DFT results

Task: estimate the WC result for MnFeNi6 in P4/mmm.
Answer: net moment 1.25 μB per atom

Q: What does PBE give for tetragonal La₂RuAlO₆ in P4/mmm, #123 (at 4.5 gigapascals)?
A: The net moment is 0.06 μB per atom.

Task: estimate the r²SCAN result for monoclinic SrCr₂F₁₀ in C2, #5.
Answer: net moment 0.00 μB per atom

Q: What does r²SCAN give for BaYMn2O5 in P4/mmm (remark: not the ground state)?
A: The net moment is 0.97 μB per atom.
As measured, BaYMn2O5 (P4/nmm) has a saturation moment per atom of 0.1056 μB (powder, magnetization).